Computed values

cubic Ag₂O was studied in HSE06 hybrid DFT, where its computed VBM–CBM gap equals 1.23 eV. Experiment gives it a band gap of 1.4 eV (direct, approximate).
Within PBE+U, NaLiNi₂O₄ [Imma] is found to have a maximum atom-resolved spin moment of 1.680 μB.
Within GGA-PBE, WC-type NbN is found to have a minimum optical phonon frequency ω_min at the Γ point (imaginary modes negative) of 514.4 cm^-1.
Li₄SrSe₂Br₂ [P4/mmm] was studied in PBEsol+SOC, where its computed Eg^dir equals 2.532 eV.
Within DFT-LDA, PbGeCSe [P3m1] is found to have a V/N of 19.2 Å^3/atom.
Al4TeSe2S [R3m] was studied in PBE+D3(BJ), where its ΔEf equals -0.59 eV/atom.
YScInN₃ [C2/m] (71% unlike-species pairs, C2/m ordering) was studied in r2SCAN meta-GGA, where its computed VBM–CBM gap equals 1.55 eV.
wurtzite GaAs (in the unit cell of AlAs) was studied in GGA-PBEsol (remark: without LO-TO splitting), where its highest-frequency Γ mode without LO–TO splitting equals 261 cm^-1. Experimentally, GaAs (P63mc) has a highest zone-centre phonon of 267 cm⁻¹ (nanostructure, Raman scattering at room temperature).
Within PBE+D3, Al2SeS [R3m] is found to have a V/N of 23.4 Å^3/atom.
Fe₃Co₄PtPd₄ [Pmm2] was studied in DFT-LDA, where its N(E) within ~0.4 eV of EF equals 0.945 states/eV per atom, its degree of spin polarisation around EF equals -41.30 % and its maximum atom-resolved spin moment equals 2.852 μB.
Within PBE+D3(BJ), In3GaTeSe3 [P3m1] (+2% uniaxial strain along [11-20], other dimensions held) is found to have an elastic strain energy of 2.053 meV atom⁻¹ and an axial stress under uniaxial loading (tensile positive) of 1.266 GPa.
Within GGA-PBE, W [Im-3m] is found to have a V/N of 16.1 Å^3/atom. Measurements on it find a volume of 15.85 Å³/atom (298 K, diffraction).